We ran rev-vdW-DF2 on C2 F6 S2 Se6 Zn1 (R-3) (at 2 GPa) and found that its near-Fermi-level density of states (DOS, window half-width ≈ 0.4 eV) is 0.140 states/eV per atom.
We ran DFT-PBEsol on B4 Co1 Fe1 Ni2 (Pm) (+3% uniaxial strain along [100]) and found that its near-Fermi-level density of states (DOS, window half-width ≈ 0.2 eV) is 0.458 states/eV per atom, its energy relative to the unstrained structure is 7.408 meV/atom and its applied uniaxial stress (σ > 0 for tension) is 9.916 GPa.
When C2 Y3 (R-3m) is calculated with DFT-PBEsol, the atomic volume is 20.6 Å^3/atom.
When Al1 Cu1 Ti2 (P21/m) (+2.4% uniaxial strain along [100], other dimensions held) is calculated with PET-MAD-S 1.6 (machine-learned potential), the energy relative to the unstrained structure is 3.840 meV/atom and the applied uniaxial stress (σ > 0 for tension) is 3.305 GPa.
When Au1 Ca1 Ge1 Na1 S4 (C2) is calculated with AM05 (remark: doubtful: it includes the strain energy of another functional's geometry), the formation energy per atom is -0.84 eV per atom.
When Nb2Se5 (C2/m) is calculated with DFT-r2SCAN, the calculated VBM–CBM gap is 0.00 eV.
When F3 Np1 (P63/m) is calculated with SevenNet-0+D3(BJ) (machine-learned potential) (remark: without LO-TO splitting), the highest optical phonon frequency at Γ is 357 cm-1.
We ran rSCAN on Co1 P4 Rh3 S4 (R3) and found that its hole conductivity effective mass (directional harmonic mean) is 0.454 m₀.
When Re1 S7 Te1 W3 (P3m1) is calculated with DFT (LDA), the near-Fermi-level density of states (DOS, window half-width ≈ 0.4 eV) is 0.299 states/eV per atom.
When L10 VRh (at 9 GPa) is calculated with AM05, the near-Fermi-level density of states (DOS, window half-width ≈ 0.2 eV) is 1.030 states/eV per atom and the average Fermi velocity is 4.627 10⁵ m/s.
We ran DFT-r2SCAN on NaAgTa2N4 (P1) (at 8 GPa) and found that its atomic volume is 14.1 Å^3/atom.
We ran DFT-r2SCAN on Tl2RuCl2Br4 (C2/m) (-1.5% biaxial strain in the (010) plane) and found that its near-Fermi-level density of states (DOS, window half-width ≈ 0.2 eV) is 0.172 states/eV per atom, its spin polarization P close to the Fermi level is -99.65 %, its maximum local spin moment is 1.502 μ_B, its energy relative to the unstrained structure is 1.328 meV/atom and its average in-plane stress (σxx + σyy)/2 (tensile > 0) is -0.406 GPa.
We ran rSCAN on Al1 Sc2 Se1 (R3m) (remark: doubtful: it includes the strain energy of another functional's geometry) and found that its formation energy per atom is -0.98 eV per atom.
When Al2 Ga1 In3 Sb6 (Cm) (Cm order with 50% unlike pairs) is calculated with DFT-r2SCAN, the formation energy per atom is -0.23 eV per atom.
When C12H12Cl4N2Pt (P-1) is calculated with HSE06+D3(BJ), the conduction-band effective mass is 0.95 m₀.
In the lab, S (Fddd) at ambient pressure shows a band gap of 2.65 eV (298 K). We ran rSCAN on S (Pm-3m) (at 1.5 GPa) and found that its calculated VBM–CBM gap is 0.00 eV.
We ran DFT-PBEsol on Ag1 Au1 Br2 Cu1 I2 (Ama2) and found that its calculated VBM–CBM gap is 0.00 eV.
In experiments on FeSO4 (phase not stated), the density is 3.65 g/cm³. When FeSO4 (C2/c) is calculated with DFT-PBEsol, the density is 2.944 g/cm^3, the mean nearest-neighbour (NN) spacing is 1.566 Å, the lattice parameter a is 8.084 Å, the cell parameter along the b axis is 5.275 Å, the lattice parameter c is 8.068 Å and the ∠(a, c) of the conventional cell is 94.95 degrees.
When La6Cu2ZnAg3 (I4mm) (on the lattice of Y6Cu2ZnAg3) is calculated with DFT-r2SCAN, the near-Fermi-level density of states (DOS, window half-width ≈ 0.4 eV) is 0.900 states/eV per atom.
We ran SevenNet-0 (machine-learned potential) on In1 Ni12 Si3 (P4/mmm) and found that its C44 is 67.79 GPa, its VRH Poisson's ratio is 0.363, its polycrystalline longitudinal elastic wave velocity vl is 5.634 km/s, its transverse acoustic velocity vT in polycrystalline form is 2.609 km/s and its Debye characteristic temperature from elastic data is 390.1 K.
When Al2 N5 Sc2 Y1 (I4/mmm) is calculated with PET-OMat-S (machine-learned potential) (remark: without LO-TO splitting), the highest optical phonon frequency at Γ is 752 cm-1.
We ran DFT-r2SCAN on In1 Pd2 Pt1 (P4/mmm) and found that its near-Fermi-level density of states (DOS, window half-width ≈ 0.2 eV) is 0.752 states/eV per atom, its average Fermi velocity is 3.932 10⁵ m/s, its Hill-averaged shear modulus GH is 53.01 GPa, its Hill Young's modulus EH is 144.8 GPa, its C11 is 223.2 GPa and its C12 is 157.7 GPa.
Experimentally, Cd1 Se1 (P63mc) has a band gap of 1.75 eV (n-type). We ran PBE0 on Cd1 Se1 (P42/mnm) (+1.5% biaxial strain in the (100) plane) and found that its calculated VBM–CBM gap is 2.05 eV.
When ordered RbTe0.75Se0.25 (Pm) (+3% biaxial strain in the (001) plane) is calculated with rMS-RPBEl, the hole conductivity effective mass (directional harmonic mean) is 0.797 m₀.
We ran DFT-HSE06 on Ba2 S2 Te2 Zr1 (I4/mmm) (-3% uniaxial strain along [001]) and found that its lattice parameter a is 5.048 Å, its lattice parameter c is 16.95 Å, its density is 5.268 g/cm^3, its mean nearest-neighbour (NN) spacing is 2.861 Å, its shortest Te–X distance (X in the first shell) is 2.876 Å and its d_max from Te to its first coordination shell is 2.876 Å.
We ran EAM (force field) on Fe1 Ni1 Pd6 (P4/mmm) and found that its compression modulus is 191 GPa.
In the lab, HfSi (Pnma) shows a formation enthalpy of -34 kcal/mol, or -0.737 eV/atom (298 K, listed as formation energy). When FeB-type HfSi (Pnma) is calculated with DFT (LDA), the formation energy per atom is -0.90 eV per atom.
We ran SevenNet-0 (machine-learned potential) on C1 Ga1 Ti2 (R3m) and found that its atomic volume is 13.8 Å^3/atom.
When O6 Sn1 Sr2 Zr1 (P21/c) is calculated with SevenNet-0 (machine-learned potential), the lowest Γ-point phonon frequency excluding acoustic modes (imaginary reported as negative) is 86.71 cm-1.
In the lab, BiOBr (layered BiOBr, P4/nmm) shows a refractive index of 2.2 (nanostructure, at 1550 nm, in the basal plane, spectral ellipsometry). We ran G0W0+BSE on matlockite-type BiOBr (-1.5% biaxial strain in the (001) plane) and found that its spectral reflectance at 589 nm is 20.19 % and its n at 589 nm is 2.632.
We ran EAM (force field) on Co2 Cu3 Ni2 (Imm2) (at 4 GPa) and found that its atomic volume is 11.1 Å^3/atom.
We ran evGW@r2SCAN on Cl6 Cs1 V1 (F-43m) and found that its calculated VBM–CBM gap is 4.97 eV.